Compound	Space group	System	Method	Result	experiment
sillimanite (Al2O5Si)	-	-	HSE06	calculated minimum vertical gap between the valence and conduction bands 7.24 eV	band gap = 9.1 eV (single crystal, XPS valence edge plus core-level electron energy loss onset)
ordered Ca3Al2Sb3.5As0.5(101) surface	Pm	-	r2SCAN	surface energy γ 0.63 J m-2	-
Pt2Al3O6H	P-3m1	(0001) surface	r2SCAN+D4	surface energy γ 0.89 J m-2	-
ordered Ga0.5Al0.5Sb(001) surface	P-4m2	-	r2SCAN	surface energy γ 0.72 J m-2	-
Pd2In2Ga	P-3m1	-	r2SCAN	total magnetic moment per atom 0.00 μB/atom	-
Ca2N4OSrZn4	R3m	-	r2SCAN	formation energy per atom -0.94 eV per atom	-
Bi2Ge2O7	P21/c	-	r2SCAN	calculated bandgap 3.23 eV	-
Ca2Te7O16	C2	temperature: 300	r2SCAN	lattice thermal conductivity along [001] at 300 K obtained by solving the BTE with r2SCAN force constants 0.80 W m-1 K-1	-
Al6O12W(0001) surface	R-3	-	r2SCAN	valence band maximum below the vacuum level 9.39 eV	-
SrZrN2	R-3m	temperature: 300, bands: hse06, carriers: electrons, doping: 19	strained cells' levels (r2SCAN, without spin-orbit coupling)	electron deformation potential 4.6 eV	-
monoclinic CdO3Si	-	-	r2SCAN+rVV10	shear modulus G 43 GPa; Young modulus 116 GPa	-
Mg3P8Te3	P21/m	-	HSE06	calculated minimum vertical gap between the valence and conduction bands 1.46 eV; calculated band-gap energy (incl. SOC) 1.45 eV	-
PtSSi	P213	-	r2SCAN, from the elastic constants	longitudinal elastic wave velocity of the polycrystalline aggregate 5.71 km/s; polycrystalline shear wave velocity vs 3.27 km/s; Debye temperature θD calculated from elastic constants 424 K	-
Hg3MoO6	R-3	-	r2SCAN	total magnetic moment per atom 0.00 μB/atom	-
O5VY2	Pnma	temperature: 300	Boltzmann equation in r2SCAN	average relative linewidth ⟨Γ/ω⟩ at 300 K from the r2SCAN phonon Boltzmann equation 1.70 %; relative coherence contribution to the lattice thermal conductivity at 300 K (BTE, r2SCAN) 5.79 %	-
2H-MoSe2	P63/mmc	-	optB86b-vdW	calculated minimum vertical gap between the valence and conduction bands 1.42 eV	smallest direct gap = 1.57 eV (300 K, A exciton transition energy, exciton binding not added)